## Pd2AuZn3 (space group P4/mmm)
PET-MAD-S 1.6 (machine-learned potential) results
atomic volume: 14.5 Å^3/atom

## Ag2NaLiZn2Se4 (space group C222)
DFT (PBEsol) results
remark: without LO-TO splitting
top zone-centre optical mode: 430 cm⁻¹

## BaSrCaWO6 (space group F-43m)
HSE06 hybrid DFT results
crystal density: 6.234 g/cm³
mean NN distance: 2.157 angstrom
length of lattice vector a: 8.342 angstrom
mean distance between the tungsten site and the 6 closest atoms: 1.914 angstrom

## GePtO4 (space group I4_1md)
HSE06 hybrid DFT results
calculated E_gap: 2.77 eV

## BaCaCuAl (space group R3m)
DFT (PBEsol) results
intrinsic resistivity at 300 K: 66.2 μΩ cm

## PtSn2 (space group Pnnm)
r2SCAN meta-GGA results
crystal density: 10.26 g/cm³
mean NN distance: 2.693 angstrom
length of lattice vector a: 6.150 angstrom
unit-cell edge length b: 6.516 angstrom
c: 3.494 angstrom
mean distance between the tin site and the 6 closest atoms: 3.004 angstrom

## In (space group R-3m)
vdW-DF-C09 results
ρλ along the c-axis: 7.343 10⁻¹⁶ Ω m²
relative total energy (I4/mmm phase taken as zero): 9.81 meV/atom

## V2W (space group I4/mmm)
r2SCAN+SOC results
electronic density of states near the Fermi level (within about 0.2 eV): 1.159 states/eV per atom
average vF: 4.007 10⁵ m/s

## W3Ti (space group Pm-3n)
MS2 results
electronic density of states near the Fermi level (within about 0.2 eV): 1.035 states/eV per atom

## BaSr2Mg (space group Fm-3m)
vdW-DF3-opt2 results
atomic volume: 42.5 Å^3/atom

## half-Heusler HfRhBi
DFT-LDA results
remark: without LO-TO splitting
top zone-centre optical mode: 192 cm⁻¹

## Nb2C (space group P-3m1), -3.6% uniaxial strain along [0001]
HSE06 hybrid DFT results
calculated E_gap: 0.00 eV
observed: unstrained NbC0.5 (alloy, orthorhombic): band gap = 0 eV (a metal, no gap)

## WMnAl (space group I4mm), on the lattice of CrMnAl
DFT (PBEsol) results
electronic density of states near the Fermi level (within about 0.2 eV): 0.393 states/eV per atom
average vF: 3.807 10⁵ m/s

## BiInO3 (space group R3c)
evGW@r2SCAN results
calculated direct band gap: 4.760 eV

## zinc-blende CdSe (space group F-43m)
AM05 results
atomic volume: 28.7 Å^3/atom
observed: CdSe (P63mc): volume = 28.05 Å³/atom (diffraction)

## ordered Cd0.5Zn0.5S0.875Se0.125 (space group P3m1)
MN15 results
calculated E_gap: 3.08 eV

## TiPdZn2 (space group F-43m)
DFT (PBEsol) results
remark: without LO-TO splitting
top zone-centre optical mode: 247 cm⁻¹

## As2SSe2 (space group R-3m), -3% biaxial strain in the (0001) plane
r2SCAN+D3(BJ) results
remark: without LO-TO splitting
top zone-centre optical mode: 286 cm⁻¹

## ordered Rb0.5K0.5TlBrCl (space group P2/m)
HSE06 hybrid DFT results
formation enthalpy: -1.50 eV atom⁻¹

## TaPt (space group P4/nmm)
HSE06 hybrid DFT results
electronic density of states near the Fermi level (within about 0.2 eV): 0.309 states/eV per atom
average vF: 7.790 10⁵ m/s

## B3N2P (space group I-4m2), at 6 GPa
SCAN results
atomic volume: 7.5 Å^3/atom

## TiGeO4 (space group I-4m2), -1.2% biaxial strain in the (001) plane
rev-vdW-DF2 results
calculated direct band gap: 2.587 eV

## ordered Sc0.375In0.375Al0.25N (space group P2/m), -3% uniaxial strain along [010]
DFT (PBEsol) results
static dielectric constant κ: 83.4

## ordered In0.25Ga0.75P0.5As0.5 (space group P3m1), at 4 GPa
HSE06 hybrid DFT results
length of lattice vector a: 3.939 angstrom
c: 13.02 angstrom
crystal density: 5.084 g/cm³
mean NN distance: 2.385 angstrom
shortest In–neighbor distance in the first coordination shell: 2.465 angstrom
longest In bond length in the first coordination shell: 2.590 angstrom

## ZrAl2 (zirconium dialuminide) (space group P6/mmm)
HISS+SOC results
electronic density of states near the Fermi level (within about 0.4 eV): 0.330 states/eV per atom
frequency of the highest optical mode at Γ in the computed cell: 423.0 cm⁻¹

## delafossite PdCoO2 (space group R-3m), +3.6% shear strain between [11-20] and [1-100]
r2SCAN meta-GGA results
intrinsic resistivity at 300 K: 4.9 μΩ cm
observed: PdCoO2 (delafossite 3R, R-3m): resistivity = 3.1 μΩ cm (in the basal plane, 295 K, four-wire transport on focused-ion-beam-patterned crystal)

## ZnLaPtAu (space group R3m), on the lattice of MgLaPtAu
revTPSS results
electronic density of states near the Fermi level (within about 0.2 eV): 0.453 states/eV per atom
average vF: 6.083 10⁵ m/s

## Li2PbGeTe4 (space group I-42m)
r2SCAN meta-GGA results
crystal density: 5.549 g/cm³
mean NN distance: 2.738 angstrom
length of lattice vector a: 7.428 angstrom
c: 8.722 angstrom
mean distance between the tellurium site and the 3 closest atoms: 2.708 angstrom

## Ir2RhAl3 (space group Cmmm), +2% biaxial strain in the (001) plane
HSE06 hybrid DFT results
remark: without LO-TO splitting
top zone-centre optical mode: 354 cm⁻¹

## CuPt-ordered Ga2PAs (space group R3m)
HSE06 hybrid DFT results
calculated direct band gap: 1.890 eV
observed: GaP0.5As0.5 (alloy, F-43m): smallest direct gap = 2.04 eV (polycrystal, 1e+17 carriers per cm³, 300 K, electroreflectance)

## IrCu2Al4 (space group Cmmm)
HSE12s+SOC results
electronic density of states near the Fermi level (within about 0.2 eV): 0.207 states/eV per atom

## PbGe8Si3 (space group P3m1), at 2 GPa
r2SCAN meta-GGA results
atomic volume: 22.7 Å^3/atom